We ran PBE on WMoSe6 (P4/mmm) and found that its average volume per atom is 30.3 A^3/atom.

We ran PBEsol on NaCu3O2 (R-3m) and found that its wavenumber of the lowest-lying optical phonon at the Brillouin zone centre (negative if imaginary) is 66.65 cm⁻¹.

We ran r2SCAN on KTaS3 (R3m) (at 2 GPa) and found that its average volume per atom is 22.7 A^3/atom.

We ran PET-OMat-S (machine-learned potential) on SnHf2SiO8 (Imm2) and found that its average volume per atom is 11.5 A^3/atom.

When LiCdAuSn (F-43m) (on the lattice of LiInAuSn) is calculated with LDA, the density of electronic states g(E) within roughly 0.2 eV on either side of the Fermi level is 0.271 states/eV per atom.

We ran HSE06 on tetragonal GeO2 (+1% biaxial strain in the (100) plane) and found that its calculated band gap is 3.47 eV. In experiments on unstrained GeO2 (rutile, P42/mnm), the band gap is 4.68 eV (10 K, optical absorption).

When GeSc2S2Te2 (R3m) is calculated with rev-vdW-DF2, the theoretical density is 4.385 g/cm^3, the ⟨d_NN⟩ is 2.636 Å, the a is 3.675 Å, the c is 46.80 Å and the average distance from the Sc site to the atoms in its nearest-neighbour shell is 2.968 Å.

We ran PBE+D3(BJ) on PtSSe (C2/m) (-0.8% biaxial strain in the (001) plane) (remark: doubtful) and found that its density of electronic states g(E) within roughly 0.2 eV on either side of the Fermi level is 0.150 states/eV per atom.

We ran PBE on IrCoGeSi (P2_1) (-1.5% biaxial strain in the (001) plane) and found that its strain component in the direction normal to (001) is 2.710 %.

We ran PBE on a sheet of WS2 (+1.5% biaxial strain in its plane) and found that its electron affinity is 4.00 eV.

We ran PBEsol on Zn3P2 (Ia-3) (at 5 GPa) and found that its average volume per atom is 17.0 A^3/atom. In experiments on Zn3P2 (P42/nmc) at ambient pressure, the volume is 18.59 Å³/atom (diffraction).

We ran LDA on NiFe (C2/m) (+1.5% biaxial strain in the (100) plane, other dimensions held) and found that its net spin moment is 1.64 μB/atom. In experiments on unstrained NiFe (alloy, Fm-3m), the saturation moment per atom is 1.64 μB (magnetic induction).